According to r²SCAN, orthorhombic MgCd3Se3Te (Pmm2) ((001)-plane biaxial strain: +1%) has an atomic volume of 24.1 Å3/atom.
At the HSE level, Cs2SCl2Br4 (I4/mmm) shows an atomic volume of 34.7 Å3/atom.
According to DFT-LDA, tetragonal Y-Pd-Sn compound YPd2Sn2 (I4/mmm) has an atomic volume of 20.8 Å3/atom.
According to DFT-LDA, hexagonal Os2B3 (osmium boride) (P63/mmc) has an atomic volume of 9.4 Å3/atom.
According to r²SCAN, hexagonal IrNi3Si2 (iridium nickel silicide) (P-6m2) has an atomic volume of 11.7 Å3/atom.
According to r²SCAN, monoclinic Cu4Zn2SnGeSe8 (C2) (at 1 gigapascals) has an atomic volume of 22.1 Å3/atom.
According to r2SCAN+rVV10, Zr2Pt2Se5Te3 (Pm) (-0.8% uniaxial strain along [100]) has an atomic volume of 25.1 Å3/atom.
At the mBEEF level, trigonal Sr3Pb3N2Bi2 (P-3m1) (at 4 gigapascals) shows an atomic volume of 25.7 Å3/atom.
According to r²SCAN, monoclinic Li2HgSiS3Se (Cm) (ordered, space group Cm, 50% unlike pairs) has an atomic volume of 21.8 Å3/atom.
According to r²SCAN, cubic Al-Y-Ag compound AlYAg2 (Fm-3m) has an atomic volume of 19.6 Å3/atom.
According to GGA-PBEsol, tetragonal Ti-In compound Ti3In (I4/mmm) has an atomic volume of 17.4 Å3/atom.
According to r²SCAN, La2MoO6 (I-42m) (at 12 GPa) has an atomic volume of 15.1 Å3/atom. In experiments on La2MoO6 (I-42m) at ambient pressure, the volume is 14.85 Å³/atom (diffraction).